- MnP-type IrSi (Pnma): PBEsol a-axis lattice constant 5.531 Å, b 3.232 Å, lattice parameter c 6.260 Å, ρ 13.07 g/cm3, average nearest-neighbor distance 2.409 Å, average distance from Ir to its 6 nearest neighbors 2.462 Å; vs experiment: a = 5.558, b = 3.211, c = 6.273 Å (diffraction, on the paper's own axes), density = 13.1 g/cm³